DFT results

compound, symmetry, case, measured, method, remark, computed energy band gap [eV]
rhombohedral tetraaluminium tricarbide, R-3m, -2% uniaxial strain along [0001], "unstrained Al4C3 (R-3m): band gap 2.3 eV (single crystal, optical absorption)", mBJ, -, 1.95
HfTa2Nb2N5, I4mm, I4mm order with 40% unlike pairs, -, r2SCAN+D3(BJ)-ATM, -, 0.00
Al1 N3 Sc2, Immm, -, -, DFT-HSE06, -, 1.56
β-tritin tetranitride, P63/m, -, "Sn3N4 (γ, spinel, Fd-3m): band gap 1.55 eV", DFT-r2SCAN, -, 0.53
ordered AlP0.25As0.75, Amm2, -, -, r2SCAN+rVV10, -, 1.60
ordered Ta0.25Nb0.75Co2, R3m, +0.8% uniaxial strain along [0001], -, DFT-PBE, -, 0.00
SrInVO4, I4mm, at 7.5 GPa, -, DFT-r2SCAN, -, 0.00
ilmenite-type MnNiO3, R-3, +1.5% uniaxial strain along [1-100], "MnNiO3 (rhombohedral, R-3): band gap 2.2 eV (nanostructure, UV-visible absorption)", DFT-r2SCAN, not the ground state, 1.32
ordered Sn0.5Ge0.5, Imm2, "+3.6% uniaxial strain along [010], other dimensions held", -, DFT-r2SCAN, -, 0.00
zinc monoselenide (ZnSe), P4/nmm, -3% biaxial strain in the (001) plane, unstrained ZnSe (F-43m): band gap 2.7 eV (bulk), revPBE+D3(BJ), -, 1.60
2H-SiC, P63mc, +0.75% shear strain between [1-100] and [0001], "unstrained SiC (2H, P63mc): band gap 3.2 eV", GW (G0W0@PBE), -, 3.12
Ge4SSe2Te, Pm, +2% biaxial strain in the (001) plane, -, rev-vdW-DF2, -, 0.73
tin(II) oxide (SnO), Pmn21, -, "SnO (P4/nmm): band gap 0.7 eV (indirect, optical absorption)", HSE06+D3(BJ), -, 2.00
Ge3 N8 Zr3, R3, -, -, HSE06@PBE, -, 2.26
Fe2 Ni2 Pt1, Cm, +3% biaxial strain in the (001) plane, -, DFT-PBE, -, 0.00
Cu1 O2 Ti1, R-3m, +3% biaxial strain in the (0001) plane, -, DFT-PBEsol, -, 0.00